formula; space group; system; experiment; theory; remark; result
CsPbBr3; P4/mbm; -1% uniaxial strain along [001]; unstrained CsPbBr3 (Pnma): volume = 39.66 Å³/atom (293 K, diffraction); PET-MAD-S 1.6 (machine-learned potential); -; average volume per atom 41 A^3/atom
rhombohedral lanthanum iron cobalt oxide (La2FeCoO6); R-3, #148; -1.5% uniaxial strain along [0001]; -; B3PW91; -; magnetic moment 0.5 μB/atom
monoclinic Co-Ni-Pt-Al compound CoNi2Pt3Al6; Pm, #6; -; -; HSE06 hybrid DFT; -; calculated bandgap 0.0 eV
Mg4PbP2Sb2; P4/mmm; -; -; r2SCAN meta-GGA; -; average volume per atom 27 A^3/atom
monoclinic rubidium zinc iodide (RbZn2I5); C2, #5; -; -; DFT (PBEsol); -; average electron effective mass 0.31 m_e
tetragonal As2CuIrLa2O2; P-4m2, #115; -; -; DFT (PBEsol); -; D(E) averaged from about 0.2 eV below to about 0.2 eV above E_F 0.428 states/eV per atom
rhombohedral Ca-Cu-Al compound CaCu2Al; R-3m, #166; -; -; r2SCAN meta-GGA; -; θ_D from the mean sound velocity 354.8 K
trigonal zirconium platinum nickel germanide (Zr3Pt2NiGe3); P3m1, #156; -; -; DFT (PBEsol); -; reciprocal of the direction-averaged inverse hole effective mass 0.533 m_e
monoclinic Ca2Pb4S3Se3; P2/m, #10; -; -; SevenNet-l3i5 (machine-learned potential); -; average volume per atom 28 A^3/atom
orthorhombic Ba-Pd-Ga compound BaPd2Ga; Pmmn, #59; -; -; TM; doubtful: it includes the strain energy of another functional's geometry; ΔH_f -0.6 eV/atom
rhombohedral AsHSr; R3m, #160; +0.75% biaxial strain in the (0001) plane; -; HSE06 hybrid DFT; -; "lattice parameter along the a axis 4.805 Å; c 10.16 Å; theoretical density 4.011 g cm⁻³; average nearest-neighbour interatomic distance 1.956 Å; shortest center-to-vertex distance in the As coordination polyhedron 1.544 Å; largest As–ligand distance in the first coordination shell 1.544 Å"
tetragonal Nb-Mo-Ir compound NbMo5Ir2; P-4m2, #115; -; -; MS1; -; calculated bandgap 0.0 eV
trigonal lithium molybdenum fluoride (Li2MoF6); P312, #149; -1.5% biaxial strain in the (0001) plane, other dimensions held; -; rSCAN; -; calculated bandgap 0.0 eV
monoclinic hafnium titanium molybdenum silicide (HfTiMo2Si8); P2, #3; -; -; SevenNet-0 (machine-learned potential); -; min. optical phonon freq. at Γ (imag. as negative) 71.69 cm^-1
hexagonal Pd-In-Sn compound Pd3InSn2; P6/mmm, #191; on the lattice of Ni3InSn2; -; MACE-MPA-0 (machine-learned potential); -; "Hill-averaged shear modulus G_H 84.09 GPa; Hill Young's modulus E_H 226.7 GPa; second-order elastic constant C11 388.5 GPa; second-order elastic constant C12 214.1 GPa; second-order elastic constant C13 157.6 GPa; second-order elastic constant C33 399.2 GPa"
trigonal calcium strontium niobium oxide (Ca3SrNb2O9); P-3m1, #164; -; -; DFT (PBEsol); doubtful; reciprocal of the direction-averaged inverse hole effective mass 1.844 m_e
cubic manganese hydride (MnH2); Fm-3m, #225; -; -; PET-OMat-S (machine-learned potential); -; "Hill-averaged shear modulus G_H 54.41 GPa; Hill Young's modulus E_H 137.1 GPa; Poisson's ratio (Hill) 0.260; v_L (polycrystal) 5.742 km s⁻¹; S-wave velocity of the polycrystalline material 3.272 km s⁻¹; θ_D from the mean sound velocity 589.2 K"
monoclinic BiP2SbTe6; Cm, #8; -1.5% biaxial strain in the (100) plane; -; r2SCAN+D3(BJ); -; "largest Te–ligand distance in the first coordination shell 3.055 Å; strain component in the direction normal to (100) 1.095 %"
monoclinic C7Ge5; Cm, #8; -; -; DFT (PBEsol); -; ΔH_f 1.0 eV/atom
monoclinic C10H8N2Te2; P2_1/c, #14; -; -; rVV10; -; Te-site bond length averaged over the 2 nearest neighbours 2.127 Å
orthorhombic iron copper silicide (FeCuSi); Cmcm, #63; at 4 GPa; -; DFT (PBEsol); -; "largest Fe–ligand distance in the first coordination shell 2.578 Å; change in cell volume -2.032 %"
tetragonal Mn-Pt-In compound MnPt6In; P4/mmm, #123; -; -; MS2; -; "D(E) averaged from about 0.2 eV below to about 0.2 eV above E_F 0.764 states/eV per atom; near-E_F spin polarization 16.01 %; largest local spin magnetic moment μ_spin 3.892 μB"
cubic Li-Mg-Sn compound Li2MgSn; F-43m, #216; -; -; r2SCAN meta-GGA; -; bulk elastic modulus 39 GPa
Nb2TiTa5; Imm2; -; -; r2SCAN meta-GGA; -; average volume per atom 18 A^3/atom
orthorhombic Al2As2In2NP; Pmm2, #25; -; -; DFT (PBEsol); -; D(E) averaged from about 0.4 eV below to about 0.4 eV above E_F 0.069 states/eV per atom
trigonal HfP2Sb2Zr3; P3m1, #156; -; -; DFT (PBEsol); -; "second-order elastic constant C33 209.3 GPa; second-order elastic constant C44 122.3 GPa; Poisson's ratio (Hill) 0.259; v_L (polycrystal) 5.393 km s⁻¹; S-wave velocity of the polycrystalline material 3.078 km s⁻¹; θ_D from the mean sound velocity 372.3 K"
trigonal ClCsO6Pd; P312, #149; -; -; DFT (PBEsol); -; "second-order elastic constant C33 72.11 GPa; second-order elastic constant C44 12.42 GPa; Poisson's ratio (Hill) 0.309; v_L (polycrystal) 4.670 km s⁻¹; S-wave velocity of the polycrystalline material 2.453 km s⁻¹; θ_D from the mean sound velocity 329.6 K"
tetragonal Ba2CuO7Si2; P-42_1m, #113; at 6 GPa; -; PBEsol+U; -; magnetic moment 0.1 μB/atom
orthorhombic Mo-Co-Pt compound MoCo5Pt6; Immm, #71; -; -; DFT (PBEsol); -; ΔH_f -0.1 eV/atom
trigonal sodium lithium scandium sulfide (NaLiSc2S4); P3m1, #156; at 4 GPa; -; HSE06 hybrid DFT; -; average volume per atom 18 A^3/atom
Fe2CoPd; I4/mmm; on the lattice of Fe2CoNi; -; vdW-DF2; -; "D(E) averaged from about 0.2 eV below to about 0.2 eV above E_F 1.001 states/eV per atom; Fermi velocity averaged over the Fermi surface 2.916 10⁵ m/s; near-E_F spin polarization -46.92 %; largest local spin magnetic moment μ_spin 2.620 μB"
cubic Ti-Mo-Mn compound TiMoMn4; F-43m, #216; +1.6% biaxial strain in the (001) plane; -; LAK; doubtful: the average over energy may be far from the value at the Fermi level itself, and can even change the other way; D(E) averaged from about 0.2 eV below to about 0.2 eV above E_F 1.362 states/eV per atom